DFT results

1. monoclinic HfSnCl8 (space group P2), 1 + 1 superlattice: PBE+D3(BJ) (remark: doubtful) hole effective mass (harmonic mean over directions) 2.513 m₀
2. NbWSe2S2 (space group P3m1), 4 + 4 superlattice: PBE+D3(BJ) mean atomic volume 19.1 Å³ per atom
3. trigonal In2GaP2Sb (space group P3m1): DFT-PBEsol mean atomic volume 26.4 Å³ per atom
4. MoSSe, sheet, two layers, parallel, S over Se: HSEsol theoretical band-gap energy 1.62 eV
5. MoSe2, two-dimensional structure, two layers, parallel, Se over Mo: PBE+D3(BJ) (remark: doubtful) IP 5.05 eV
6. Y2Te2Se, sheet: DFT (LDA) theoretical band-gap energy 0.72 eV
7. SnSSe, sheet, two layers, turned 180°, S over Se: DFT (LDA) (remark: doubtful) conduction band minimum below the vacuum level 5.37 eV
8. Ti2Nb2Si3Pd (space group Pmmm): PET-OMAD-S (machine-learned potential) formation enthalpy -0.57 eV atom⁻¹
9. rutile (TiO2): DFT (LDA) VRH shear modulus G 111.6 GPa, polycrystalline Young's modulus (Hill) 291.7 GPa, C11 294.9 GPa, C12 231.0 GPa, C13 180.1 GPa, C33 535.8 GPa [lab value: shear modulus = 112.4 GPa (rutile, ultrasonic), Young's modulus = 283 GPa (rutile, ceramic), C11 = 271.43 GPa (rutile, single crystal, 298 K), C12 = 173.3 GPa (rutile, single crystal), C13 = 146 GPa, C33 = 483.95 GPa (rutile, single crystal, 298 K)]
10. ScVGe2 (space group Pmn21): DFT-PBE formation enthalpy -0.44 eV atom⁻¹
11. tetragonal Bi2O2S (space group I4/mmm): DFT-PBE theoretical band-gap energy 0.81 eV
12. Al2TeSe, two-dimensional structure: HSE06@PBE (remark: doubtful) conduction band minimum below the vacuum level 3.36 eV
13. ZrSi2CGe2 (space group Imm2): DFT-PBEsol (remark: doubtful) density of electronic states g(E) within roughly 0.4 eV on either side of the Fermi level 0.402 states/eV per atom
14. hexagonal Ti4AlGaC2 (space group P-6m2), 1 + 1 superlattice: DFT-PBEsol theoretical band-gap energy 0.00 eV
15. monoclinic SnPbSTe (space group Pm), 2 + 2 superlattice: MACE-MPA-0 (machine-learned potential) mean atomic volume 32.3 Å³ per atom
16. Pt3PdSi2Ge2 (space group P1), 2 + 2 superlattice: AM05 theoretical band-gap energy 0.00 eV